Simulation summary

At the HSE06 level, YCuO3 (Pnma) shows a lattice parameter a of 6.310 Å, a cell parameter along the b axis of 6.882 Å, a c-axis lattice parameter of 5.216 Å, a ρ_calc of 5.878 g cm⁻³, a nearest-neighbor distance averaged over all atoms of 1.918 Å and a shortest interatomic distance of 1.811 Å.

According to GGA-PBEsol, a free-standing 2D crystal of Bi4Sb2SeTe8 has a lattice parameter a of 4.287 Å, a cell parameter along the b axis of 11.35 Å and a thickness between the outermost atoms of 7.343 Å.

According to r²SCAN, VW2Cr3 (P4/mmm) has a lattice parameter a of 2.982 Å, a c-axis lattice parameter of 8.899 Å, a ρ_calc of 12.05 g cm⁻³, a nearest-neighbor distance averaged over all atoms of 2.571 Å and a shortest interatomic distance of 2.553 Å.

At the HSE06 level, CsKPdH4 (I-4m2) shows a lattice parameter a of 6.205 Å, a c-axis lattice parameter of 8.203 Å, a ρ_calc of 2.970 g cm⁻³, a nearest-neighbor distance averaged over all atoms of 2.049 Å and a shortest interatomic distance of 1.647 Å.

At the r²SCAN level, lanthanum at a substitutional site in body-centered cubic niobium metal (1 in 32) shows a lattice parameter a of 3.321 Å, an average nearest-neighbor distance at the 8-coordinate dopant site of 2.955 Å and an atomic volume change ΔΩ/Ω0 of 1.438 %.

According to r²SCAN, Ga substituting for B in YbB2 (P6/mmm) (1 in 36) has a lattice parameter a of 3.252 Å, a c-axis lattice parameter of 3.863 Å, an average nearest-neighbor distance at the 3-coordinate dopant site of 2.102 Å and an atomic volume change ΔΩ/Ω0 of 2.128 %.

According to r²SCAN, palladium incorporated on the silver sublattice (site 2 of 3) in Ag3Cu5 (P4mm) (1 in 12) has a lattice parameter a of 2.795 Å, a c-axis lattice parameter of 13.91 Å, an average nearest-neighbor distance at the 12-coordinate dopant site of 2.697 Å and an atomic volume change ΔΩ/Ω0 of -0.565 %.

According to r²SCAN, TiFe6Sn6 (P6/mmm) (remark: not the ground state) has a lattice parameter a of 5.319 Å and a c-axis lattice parameter of 8.936 Å.

At the r²SCAN level, cobalt incorporated on the iron sublattice in calcite-type ferric borate (1 in 8) shows a lattice parameter a of 4.618 Å, a c-axis lattice parameter of 14.46 Å, an average nearest-neighbor distance at the 6-coordinate dopant site of 2.021 Å and an atomic volume change ΔΩ/Ω0 of -0.427 %.

According to r²SCAN, aluminum incorporated on the gallium sublattice (site 2 of 2) in In2GeGa2Te5 (Cm) (1 in 6) has a lattice parameter a of 7.426 Å, a cell parameter along the b axis of 4.278 Å, a c-axis lattice parameter of 17.69 Å, an average nearest-neighbor distance at the 6-coordinate dopant site of 2.906 Å and an atomic volume change ΔΩ/Ω0 of -0.447 %.

According to r²SCAN, BaAuSb (P63/mmc) has a lattice parameter a of 4.800 Å and a c-axis lattice parameter of 9.420 Å. Experiment gives BaAuSb (P63/mmc) a = 4.746, c = 9.298 Å (diffraction).

According to r²SCAN, YSc2Ni3 (P4/mmm) has a lattice parameter a of 3.216 Å, a c-axis lattice parameter of 9.692 Å, a ρ_calc of 5.879 g cm⁻³, a nearest-neighbor distance averaged over all atoms of 2.742 Å and a shortest interatomic distance of 2.691 Å.

At the GGA-PBEsol level, YAuSi (Pnma) shows a lattice parameter a of 7.035 Å, a cell parameter along the b axis of 4.225 Å and a c-axis lattice parameter of 7.720 Å.

According to r²SCAN, SnHgS2 (P-3m1) has a lattice parameter a of 3.658 Å and a c-axis lattice parameter of 9.222 Å.

At the r²SCAN level, Si substituting for As (9-fold site) in CaRh6As4 (P-6m2) (1 in 12) shows a lattice parameter a of 7.213 Å, a c-axis lattice parameter of 3.760 Å, an average nearest-neighbor distance at the 9-coordinate dopant site of 2.478 Å and an atomic volume change ΔΩ/Ω0 of -0.745 %.

According to r²SCAN, SiSn (Cm) has a lattice parameter a of 7.365 Å, a cell parameter along the b axis of 4.254 Å and a c-axis lattice parameter of 17.50 Å.

According to GGA-PBEsol, Zr2FeAl3 (P63/mmc) (remark: not the ground state) has a lattice parameter a of 5.215 Å and a c-axis lattice parameter of 8.243 Å.

At the r²SCAN level, caesium cadmium bromide (P63/mmc) shows a lattice parameter a of 7.761 Å and a c-axis lattice parameter of 6.763 Å. Measurements on CsCdBr3 (P63/mmc) find a = 7.681, c = 6.726 Å.

According to r²SCAN, Ca substituting for Y (site 2 of 2) in YPtAs (P63/mmc) (25% Ca) has a lattice parameter a of 4.256 Å, a c-axis lattice parameter of 15.69 Å, an average nearest-neighbor distance at the 12-coordinate dopant site of 3.208 Å and an atomic volume change ΔΩ/Ω0 of 1.585 %.

At the r²SCAN level, vanadium incorporated on the titanium sublattice in TiMoGe4 (C2/m) (1 in 6) shows a lattice parameter a of 8.971 Å, a cell parameter along the b axis of 3.310 Å, a c-axis lattice parameter of 6.682 Å, an average nearest-neighbor distance at the 10-coordinate dopant site of 2.715 Å and an atomic volume change ΔΩ/Ω0 of -0.802 %.

According to r²SCAN, gallium incorporated on the silver sublattice (site 1 of 2) in silver tetrathioarsenate (Pmn21) (1 in 12) has a lattice parameter a of 8.247 Å, a cell parameter along the b axis of 6.838 Å, a c-axis lattice parameter of 6.447 Å, an average nearest-neighbor distance at the 4-coordinate dopant site of 2.294 Å and an atomic volume change ΔΩ/Ω0 of 0.468 %.

According to r²SCAN+D3(BJ), iodine incorporated on the tellurium sublattice in VSiTe (P4/nmm) (1 in 8) has a lattice parameter a of 3.433 Å, a c-axis lattice parameter of 9.636 Å, an average nearest-neighbor distance at the 4-coordinate dopant site of 2.828 Å and an atomic volume change ΔΩ/Ω0 of 0.853 %.

At the GGA-PBEsol level, copper incorporated on the gold sublattice (4-fold site) in KAuH3 (I4/mmm) (1 in 8) shows a lattice parameter a of 5.620 Å, a c-axis lattice parameter of 8.278 Å, an average nearest-neighbor distance at the 4-coordinate dopant site of 1.558 Å and an atomic volume change ΔΩ/Ω0 of -1.736 %.

According to r²SCAN+D3(BJ), Se substituting for Te (next to 3 Sb) in BiSb2Te3 (P-3m1) (1 in 24) has a lattice parameter a of 4.332 Å, a c-axis lattice parameter of 24.33 Å, an average nearest-neighbor distance at the 3-coordinate dopant site of 2.837 Å and an atomic volume change ΔΩ/Ω0 of -0.570 %.